Calculated properties

At the r²SCAN level, ordered Cd0.25Zn0.75S (P-43m, #215) shows a r2SCAN-BTE κl ∥ a at 300 K of 14.97 W/mK, a phonon thermal conductivity along b at 300 K from r²SCAN Boltzmann transport calculations of 14.97 W/mK, a phonon thermal conductivity along the c axis at 300 K from r2SCAN Boltzmann transport calculations of 14.97 W/mK, a mean free path above which phonons carry half of the heat at 300 K (Boltzmann transport, r²SCAN) of 234.4 nm, a directionally averaged lattice thermal conductivity κl at 300 K for a monoisotopic composition (Peierls–Boltzmann equation, r2SCAN) of 15.75 W/mK and a 4-phonon to total scattering rate ratio for heat-carrying modes (phonon BTE, r2SCAN, 300 K) of 18.9 %.
At the r²SCAN level, ordered ZnSe0.8S0.2 (R3m, #160) shows a r2SCAN-BTE κl ∥ a at 300 K of 15.77 W/mK, a phonon thermal conductivity along b at 300 K from r²SCAN Boltzmann transport calculations of 15.77 W/mK, a phonon thermal conductivity along the c axis at 300 K from r2SCAN Boltzmann transport calculations of 13.35 W/mK, a mean free path above which phonons carry half of the heat at 300 K (Boltzmann transport, r²SCAN) of 220.0 nm, a directionally averaged lattice thermal conductivity κl at 300 K for a monoisotopic composition (Peierls–Boltzmann equation, r2SCAN) of 15.59 W/mK and a 4-phonon to total scattering rate ratio for heat-carrying modes (phonon BTE, r2SCAN, 300 K) of 13.0 %.
At the r²SCAN+rVV10 level, ScInS3 (Cmc21) shows a r2SCAN-BTE κl ∥ a at 300 K of 8.38 W/mK, a phonon thermal conductivity along b at 300 K from r²SCAN Boltzmann transport calculations of 1.39 W/mK, a phonon thermal conductivity along the c axis at 300 K from r2SCAN Boltzmann transport calculations of 5.93 W/mK, a mean free path above which phonons carry half of the heat at 300 K (Boltzmann transport, r²SCAN) of 60.6 nm, a directionally averaged lattice thermal conductivity κl at 300 K for a monoisotopic composition (Peierls–Boltzmann equation, r2SCAN) of 5.25 W/mK and a 4-phonon to total scattering rate ratio for heat-carrying modes (phonon BTE, r2SCAN, 300 K) of 10.8 %.
At the r²SCAN+rVV10 level, La2OSe2 (P21/c) shows a r2SCAN-BTE κl ∥ a at 300 K of 2.27 W/mK, a phonon thermal conductivity along b at 300 K from r²SCAN Boltzmann transport calculations of 2.88 W/mK, a phonon thermal conductivity along the c axis at 300 K from r2SCAN Boltzmann transport calculations of 2.63 W/mK, a mean free path above which phonons carry half of the heat at 300 K (Boltzmann transport, r²SCAN) of 33.7 nm, a directionally averaged lattice thermal conductivity κl at 300 K for a monoisotopic composition (Peierls–Boltzmann equation, r2SCAN) of 2.59 W/mK and a 4-phonon to total scattering rate ratio for heat-carrying modes (phonon BTE, r2SCAN, 300 K) of 4.6 %.
At the r²SCAN level, GaAl7N8 (Cm) shows a r2SCAN-BTE κl ∥ a at 300 K of 124.89 W/mK, a phonon thermal conductivity along b at 300 K from r²SCAN Boltzmann transport calculations of 147.19 W/mK, a phonon thermal conductivity along the c axis at 300 K from r2SCAN Boltzmann transport calculations of 137.54 W/mK, a mean free path above which phonons carry half of the heat at 300 K (Boltzmann transport, r²SCAN) of 656.7 nm, a directionally averaged lattice thermal conductivity κl at 300 K for a monoisotopic composition (Peierls–Boltzmann equation, r2SCAN) of 142.86 W/mK and a 4-phonon to total scattering rate ratio for heat-carrying modes (phonon BTE, r2SCAN, 300 K) of 1.7 %.
According to r²SCAN, SrTeO4 (Pbcn) has a r2SCAN-BTE κl ∥ a at 300 K of 3.26 W/mK, a phonon thermal conductivity along b at 300 K from r²SCAN Boltzmann transport calculations of 1.80 W/mK, a phonon thermal conductivity along the c axis at 300 K from r2SCAN Boltzmann transport calculations of 3.95 W/mK, a mean free path above which phonons carry half of the heat at 300 K (Boltzmann transport, r²SCAN) of 21.2 nm, a directionally averaged lattice thermal conductivity κl at 300 K for a monoisotopic composition (Peierls–Boltzmann equation, r2SCAN) of 3.04 W/mK and a 4-phonon to total scattering rate ratio for heat-carrying modes (phonon BTE, r2SCAN, 300 K) of 5.7 %.
At the r²SCAN level, ferroelectric perovskite TiCdO3 (Pna2_1, #33) shows a r2SCAN-BTE κl ∥ a at 300 K of 3.67 W/mK, a phonon thermal conductivity along b at 300 K from r²SCAN Boltzmann transport calculations of 3.47 W/mK, a phonon thermal conductivity along the c axis at 300 K from r2SCAN Boltzmann transport calculations of 2.87 W/mK, a mean free path above which phonons carry half of the heat at 300 K (Boltzmann transport, r²SCAN) of 10.3 nm, a directionally averaged lattice thermal conductivity κl at 300 K for a monoisotopic composition (Peierls–Boltzmann equation, r2SCAN) of 3.36 W/mK and a 4-phonon to total scattering rate ratio for heat-carrying modes (phonon BTE, r2SCAN, 300 K) of 11.0 %.
According to r²SCAN, YLaTe3 (Cmcm, #63) has a r2SCAN-BTE κl ∥ a at 300 K of 1.58 W/mK, a phonon thermal conductivity along b at 300 K from r²SCAN Boltzmann transport calculations of 0.90 W/mK, a phonon thermal conductivity along the c axis at 300 K from r2SCAN Boltzmann transport calculations of 1.05 W/mK, a mean free path above which phonons carry half of the heat at 300 K (Boltzmann transport, r²SCAN) of 5.6 nm, a directionally averaged lattice thermal conductivity κl at 300 K for a monoisotopic composition (Peierls–Boltzmann equation, r2SCAN) of 1.18 W/mK and a 4-phonon to total scattering rate ratio for heat-carrying modes (phonon BTE, r2SCAN, 300 K) of 14.5 %.
At the r²SCAN level, GeSi3O8 (P3221) shows a r2SCAN-BTE κl ∥ a at 300 K of 3.08 W/mK, a phonon thermal conductivity along b at 300 K from r²SCAN Boltzmann transport calculations of 3.08 W/mK, a phonon thermal conductivity along the c axis at 300 K from r2SCAN Boltzmann transport calculations of 6.92 W/mK, a mean free path above which phonons carry half of the heat at 300 K (Boltzmann transport, r²SCAN) of 39.8 nm, a directionally averaged lattice thermal conductivity κl at 300 K for a monoisotopic composition (Peierls–Boltzmann equation, r2SCAN) of 4.43 W/mK and a 4-phonon to total scattering rate ratio for heat-carrying modes (phonon BTE, r2SCAN, 300 K) of 31.0 %.
At the r²SCAN level, chalcopyrite AlAgTe2 shows a r2SCAN-BTE κl ∥ a at 300 K of 1.66 W/mK, a phonon thermal conductivity along b at 300 K from r²SCAN Boltzmann transport calculations of 1.66 W/mK, a phonon thermal conductivity along the c axis at 300 K from r2SCAN Boltzmann transport calculations of 1.58 W/mK, a mean free path above which phonons carry half of the heat at 300 K (Boltzmann transport, r²SCAN) of 69.3 nm, a directionally averaged lattice thermal conductivity κl at 300 K for a monoisotopic composition (Peierls–Boltzmann equation, r2SCAN) of 1.64 W/mK and a 4-phonon to total scattering rate ratio for heat-carrying modes (phonon BTE, r2SCAN, 300 K) of 23.6 %.
At the r²SCAN+rVV10 level, TlAgCdTe3 (Cm) (remark: without scattering by electrons) shows a r2SCAN-BTE κl ∥ a at 300 K of 1.41 W/mK, a phonon thermal conductivity along b at 300 K from r²SCAN Boltzmann transport calculations of 1.51 W/mK, a phonon thermal conductivity along the c axis at 300 K from r2SCAN Boltzmann transport calculations of 1.35 W/mK, a directionally averaged lattice thermal conductivity κl at 300 K for a monoisotopic composition (Peierls–Boltzmann equation, r2SCAN) of 1.44 W/mK and a max. principal κL (300 K, BTE, r2SCAN) of 1.51 W/mK.
According to r²SCAN+D4, AlTe (R3m) has a r2SCAN-BTE κl ∥ a at 300 K of 25.10 W/mK, a phonon thermal conductivity along b at 300 K from r²SCAN Boltzmann transport calculations of 25.10 W/mK, a phonon thermal conductivity along the c axis at 300 K from r2SCAN Boltzmann transport calculations of 1.32 W/mK, a 4-phonon to total scattering rate ratio for heat-carrying modes (phonon BTE, r2SCAN, 300 K) of 15.0 %, a mean free path above which phonons carry half of the heat at 300 K (Boltzmann transport, r²SCAN) of 104.9 nm and a directionally averaged lattice thermal conductivity κl at 300 K for a monoisotopic composition (Peierls–Boltzmann equation, r2SCAN) of 19.44 W/mK.
According to r²SCAN, ScGa3N4 (Cm) has a r2SCAN-BTE κl ∥ a at 300 K of 60.90 W/mK, a phonon thermal conductivity along b at 300 K from r²SCAN Boltzmann transport calculations of 81.44 W/mK, a phonon thermal conductivity along the c axis at 300 K from r2SCAN Boltzmann transport calculations of 58.18 W/mK, a mean free path above which phonons carry half of the heat at 300 K (Boltzmann transport, r²SCAN) of 157.8 nm, a directionally averaged lattice thermal conductivity κl at 300 K for a monoisotopic composition (Peierls–Boltzmann equation, r2SCAN) of 69.72 W/mK and a 4-phonon to total scattering rate ratio for heat-carrying modes (phonon BTE, r2SCAN, 300 K) of 3.0 %.
According to r²SCAN, Cu2SiSe2S (Cmc21) has a r2SCAN-BTE κl ∥ a at 300 K of 3.99 W/mK, a phonon thermal conductivity along b at 300 K from r²SCAN Boltzmann transport calculations of 3.99 W/mK, a phonon thermal conductivity along the c axis at 300 K from r2SCAN Boltzmann transport calculations of 4.71 W/mK, a mean free path above which phonons carry half of the heat at 300 K (Boltzmann transport, r²SCAN) of 198.4 nm, a directionally averaged lattice thermal conductivity κl at 300 K for a monoisotopic composition (Peierls–Boltzmann equation, r2SCAN) of 4.27 W/mK and a 4ph share of heat-carrying phonon scattering at T = 300 K in r2SCAN of 13.09 %.
At the r²SCAN level, Fe5(PO4)4 (P-1) (remark: without scattering by spins) shows a r2SCAN-BTE κl ∥ a at 300 K of 2.69 W/mK, a phonon thermal conductivity along b at 300 K from r²SCAN Boltzmann transport calculations of 2.68 W/mK, a phonon thermal conductivity along the c axis at 300 K from r2SCAN Boltzmann transport calculations of 2.25 W/mK, a directionally averaged lattice thermal conductivity κl at 300 K for a monoisotopic composition (Peierls–Boltzmann equation, r2SCAN) of 2.58 W/mK and a max. principal κL (300 K, BTE, r2SCAN) of 2.95 W/mK.
According to r²SCAN+rVV10, FeAsTe (P2_1/c, #14) has a r2SCAN-BTE κl ∥ a at 300 K of 18.87 W/mK, a phonon thermal conductivity along b at 300 K from r²SCAN Boltzmann transport calculations of 20.02 W/mK, a phonon thermal conductivity along the c axis at 300 K from r2SCAN Boltzmann transport calculations of 20.88 W/mK, a mean free path above which phonons carry half of the heat at 300 K (Boltzmann transport, r²SCAN) of 101.3 nm, a directionally averaged lattice thermal conductivity κl at 300 K for a monoisotopic composition (Peierls–Boltzmann equation, r2SCAN) of 20.20 W/mK and a 4-phonon to total scattering rate ratio for heat-carrying modes (phonon BTE, r2SCAN, 300 K) of 2.0 %.
According to r²SCAN, BeZn3S4 (R3m, #160) has a r2SCAN-BTE κl ∥ a at 300 K of 19.16 W/mK, a phonon thermal conductivity along b at 300 K from r²SCAN Boltzmann transport calculations of 19.16 W/mK, a phonon thermal conductivity along the c axis at 300 K from r2SCAN Boltzmann transport calculations of 16.74 W/mK, a mean free path above which phonons carry half of the heat at 300 K (Boltzmann transport, r²SCAN) of 158.2 nm, a directionally averaged lattice thermal conductivity κl at 300 K for a monoisotopic composition (Peierls–Boltzmann equation, r2SCAN) of 19.62 W/mK and a 4-phonon to total scattering rate ratio for heat-carrying modes (phonon BTE, r2SCAN, 300 K) of 11.2 %.
According to r²SCAN, IrLa6O12 (R-3, #148) (remark: without scattering by spins) has a r2SCAN-BTE κl ∥ a at 300 K of 3.71 W/mK, a phonon thermal conductivity along b at 300 K from r²SCAN Boltzmann transport calculations of 3.71 W/mK, a phonon thermal conductivity along the c axis at 300 K from r2SCAN Boltzmann transport calculations of 4.68 W/mK, a directionally averaged lattice thermal conductivity κl at 300 K for a monoisotopic composition (Peierls–Boltzmann equation, r2SCAN) of 4.03 W/mK and a max. principal κL (300 K, BTE, r2SCAN) of 4.68 W/mK.
At the r²SCAN level, Cu2InGaS4 (I-4) shows a r2SCAN-BTE κl ∥ a at 300 K of 8.08 W/mK, a phonon thermal conductivity along b at 300 K from r²SCAN Boltzmann transport calculations of 8.08 W/mK, a phonon thermal conductivity along the c axis at 300 K from r2SCAN Boltzmann transport calculations of 7.57 W/mK, a mean free path above which phonons carry half of the heat at 300 K (Boltzmann transport, r²SCAN) of 163.0 nm, a directionally averaged lattice thermal conductivity κl at 300 K for a monoisotopic composition (Peierls–Boltzmann equation, r2SCAN) of 7.94 W/mK and a 4-phonon to total scattering rate ratio for heat-carrying modes (phonon BTE, r2SCAN, 300 K) of 14.4 %.
According to r²SCAN+rVV10, Rb2GeP2 (Ibam, #72) has a r2SCAN-BTE κl ∥ a at 300 K of 1.17 W/mK, a phonon thermal conductivity along b at 300 K from r²SCAN Boltzmann transport calculations of 0.87 W/mK, a phonon thermal conductivity along the c axis at 300 K from r2SCAN Boltzmann transport calculations of 3.40 W/mK, a mean free path above which phonons carry half of the heat at 300 K (Boltzmann transport, r²SCAN) of 14.0 nm, a directionally averaged lattice thermal conductivity κl at 300 K for a monoisotopic composition (Peierls–Boltzmann equation, r2SCAN) of 1.86 W/mK and a 4-phonon to total scattering rate ratio for heat-carrying modes (phonon BTE, r2SCAN, 300 K) of 10.8 %.
According to r²SCAN, Mo2O3 (R-3c, #167) (remark: without scattering by electrons) has a r2SCAN-BTE κl ∥ a at 300 K of 34.46 W/mK, a phonon thermal conductivity along b at 300 K from r²SCAN Boltzmann transport calculations of 34.46 W/mK, a phonon thermal conductivity along the c axis at 300 K from r2SCAN Boltzmann transport calculations of 48.46 W/mK, a directionally averaged lattice thermal conductivity κl at 300 K for a monoisotopic composition (Peierls–Boltzmann equation, r2SCAN) of 43.78 W/mK and a max. principal κL (300 K, BTE, r2SCAN) of 48.46 W/mK.
At the r²SCAN level, scheelite-type SrMoO4 (I41/a) shows a r2SCAN-BTE κl ∥ a at 300 K of 3.89 W/mK, a phonon thermal conductivity along b at 300 K from r²SCAN Boltzmann transport calculations of 3.89 W/mK, a phonon thermal conductivity along the c axis at 300 K from r2SCAN Boltzmann transport calculations of 3.32 W/mK, a mean free path above which phonons carry half of the heat at 300 K (Boltzmann transport, r²SCAN) of 16.5 nm, a directionally averaged lattice thermal conductivity κl at 300 K for a monoisotopic composition (Peierls–Boltzmann equation, r2SCAN) of 3.76 W/mK and a 4-phonon to total scattering rate ratio for heat-carrying modes (phonon BTE, r2SCAN, 300 K) of 7.8 %. In experiments on SrMoO4 (I41/a), the thermal conductivity is 4.2 W/(m K) (in the basal plane, 300 K) and the thermal conductivity is 4.2 W/(m K) (tetragonal, single crystal, along c, 300 K).
According to r²SCAN, Cu2MgSiTe4 (I-42m) has a r2SCAN-BTE κl ∥ a at 300 K of 6.61 W/mK, a phonon thermal conductivity along b at 300 K from r²SCAN Boltzmann transport calculations of 6.61 W/mK, a phonon thermal conductivity along the c axis at 300 K from r2SCAN Boltzmann transport calculations of 5.23 W/mK, a mean free path above which phonons carry half of the heat at 300 K (Boltzmann transport, r²SCAN) of 112.4 nm, a directionally averaged lattice thermal conductivity κl at 300 K for a monoisotopic composition (Peierls–Boltzmann equation, r2SCAN) of 6.28 W/mK and a 4-phonon to total scattering rate ratio for heat-carrying modes (phonon BTE, r2SCAN, 300 K) of 17.0 %.
According to r²SCAN+rVV10, chalcopyrite CuGaTe2 (I-42d) has a r2SCAN-BTE κl ∥ a at 300 K of 13.21 W/mK, a phonon thermal conductivity along b at 300 K from r²SCAN Boltzmann transport calculations of 13.21 W/mK, a phonon thermal conductivity along the c axis at 300 K from r2SCAN Boltzmann transport calculations of 13.17 W/mK, a mean free path above which phonons carry half of the heat at 300 K (Boltzmann transport, r²SCAN) of 200.2 nm, a directionally averaged lattice thermal conductivity κl at 300 K for a monoisotopic composition (Peierls–Boltzmann equation, r2SCAN) of 13.47 W/mK and a 4-phonon to total scattering rate ratio for heat-carrying modes (phonon BTE, r2SCAN, 300 K) of 15.3 %. Experimentally, it has a thermal conductivity of 8 W/(m K) (polycrystal, 295 K, laser flash with Dulong-Petit heat capacity).
According to r²SCAN, CdGaON (Pmc21) (remark: without scattering by electrons) has a r2SCAN-BTE κl ∥ a at 300 K of 23.10 W/mK, a phonon thermal conductivity along b at 300 K from r²SCAN Boltzmann transport calculations of 12.25 W/mK, a phonon thermal conductivity along the c axis at 300 K from r2SCAN Boltzmann transport calculations of 17.96 W/mK, a directionally averaged lattice thermal conductivity κl at 300 K for a monoisotopic composition (Peierls–Boltzmann equation, r2SCAN) of 18.38 W/mK and a max. principal κL (300 K, BTE, r2SCAN) of 23.10 W/mK.
According to r²SCAN+rVV10, ordered In0.75Al0.25Sb (P-43m, #215) has a r2SCAN-BTE κl ∥ a at 300 K of 12.19 W/mK, a phonon thermal conductivity along b at 300 K from r²SCAN Boltzmann transport calculations of 12.19 W/mK, a phonon thermal conductivity along the c axis at 300 K from r2SCAN Boltzmann transport calculations of 12.19 W/mK, a mean free path above which phonons carry half of the heat at 300 K (Boltzmann transport, r²SCAN) of 245.7 nm, a directionally averaged lattice thermal conductivity κl at 300 K for a monoisotopic composition (Peierls–Boltzmann equation, r2SCAN) of 12.25 W/mK and a 4-phonon to total scattering rate ratio for heat-carrying modes (phonon BTE, r2SCAN, 300 K) of 20.2 %.
At the r²SCAN+rVV10 level, ZnLiSb (P6_3mc, #186) shows a r2SCAN-BTE κl ∥ a at 300 K of 2.20 W/mK, a phonon thermal conductivity along b at 300 K from r²SCAN Boltzmann transport calculations of 2.20 W/mK, a phonon thermal conductivity along the c axis at 300 K from r2SCAN Boltzmann transport calculations of 2.69 W/mK, a mean free path above which phonons carry half of the heat at 300 K (Boltzmann transport, r²SCAN) of 12.5 nm, a directionally averaged lattice thermal conductivity κl at 300 K for a monoisotopic composition (Peierls–Boltzmann equation, r2SCAN) of 2.38 W/mK and a 4-phonon to total scattering rate ratio for heat-carrying modes (phonon BTE, r2SCAN, 300 K) of 17.7 %.
According to r²SCAN+rVV10, MgCdTe2 (P-4m2) has a r2SCAN-BTE κl ∥ a at 300 K of 5.51 W/mK, a phonon thermal conductivity along b at 300 K from r²SCAN Boltzmann transport calculations of 5.51 W/mK, a phonon thermal conductivity along the c axis at 300 K from r2SCAN Boltzmann transport calculations of 4.85 W/mK, a mean free path above which phonons carry half of the heat at 300 K (Boltzmann transport, r²SCAN) of 110.6 nm, a directionally averaged lattice thermal conductivity κl at 300 K for a monoisotopic composition (Peierls–Boltzmann equation, r2SCAN) of 5.40 W/mK and a r2SCAN+rVV10 four-phonon scattering fraction for heat-carrying modes at 300 K of 24 %.
At the r²SCAN level, CaO shows a r2SCAN-BTE κl ∥ a at 300 K of 28.25 W/mK, a phonon thermal conductivity along b at 300 K from r²SCAN Boltzmann transport calculations of 28.25 W/mK, a phonon thermal conductivity along the c axis at 300 K from r2SCAN Boltzmann transport calculations of 28.25 W/mK, a mean free path above which phonons carry half of the heat at 300 K (Boltzmann transport, r²SCAN) of 33.5 nm, a directionally averaged lattice thermal conductivity κl at 300 K for a monoisotopic composition (Peierls–Boltzmann equation, r2SCAN) of 29.46 W/mK and a 4-phonon to total scattering rate ratio for heat-carrying modes (phonon BTE, r2SCAN, 300 K) of 10.2 %. As measured, it has a thermal conductivity of 13.9 W/(m K) (ceramic, pore-free).
According to r²SCAN, zircon-type VYO4 has a r2SCAN-BTE κl ∥ a at 300 K of 8.05 W/mK, a phonon thermal conductivity along b at 300 K from r²SCAN Boltzmann transport calculations of 8.05 W/mK, a phonon thermal conductivity along the c axis at 300 K from r2SCAN Boltzmann transport calculations of 11.48 W/mK, a mean free path above which phonons carry half of the heat at 300 K (Boltzmann transport, r²SCAN) of 24.9 nm, a directionally averaged lattice thermal conductivity κl at 300 K for a monoisotopic composition (Peierls–Boltzmann equation, r2SCAN) of 9.20 W/mK and a 4-phonon to total scattering rate ratio for heat-carrying modes (phonon BTE, r2SCAN, 300 K) of 8.2 %. Measurements on it find a thermal conductivity of 8.9 W/(m K) (in the basal plane, 295 K, quasi-one-dimensional flash method) and a thermal conductivity of 9.5 W/(m K) (single crystal, along c, undoped, approximate literature average).
According to r²SCAN+rVV10, AlZn2AgSe4 (I-42m, #121) has a r2SCAN-BTE κl ∥ a at 300 K of 3.14 W/mK, a phonon thermal conductivity along b at 300 K from r²SCAN Boltzmann transport calculations of 3.14 W/mK, a phonon thermal conductivity along the c axis at 300 K from r2SCAN Boltzmann transport calculations of 2.70 W/mK, a mean free path above which phonons carry half of the heat at 300 K (Boltzmann transport, r²SCAN) of 52.9 nm, a directionally averaged lattice thermal conductivity κl at 300 K for a monoisotopic composition (Peierls–Boltzmann equation, r2SCAN) of 3.03 W/mK and a 4-phonon to total scattering rate ratio for heat-carrying modes (phonon BTE, r2SCAN, 300 K) of 24.7 %.
According to r²SCAN+rVV10, GaZn2AgTe4 (Cm, #8) has a r2SCAN-BTE κl ∥ a at 300 K of 2.07 W/mK, a phonon thermal conductivity along b at 300 K from r²SCAN Boltzmann transport calculations of 3.02 W/mK, a phonon thermal conductivity along the c axis at 300 K from r2SCAN Boltzmann transport calculations of 1.98 W/mK, a mean free path above which phonons carry half of the heat at 300 K (Boltzmann transport, r²SCAN) of 19.6 nm, a directionally averaged lattice thermal conductivity κl at 300 K for a monoisotopic composition (Peierls–Boltzmann equation, r2SCAN) of 2.37 W/mK and a 4-phonon to total scattering rate ratio for heat-carrying modes (phonon BTE, r2SCAN, 300 K) of 22.0 %.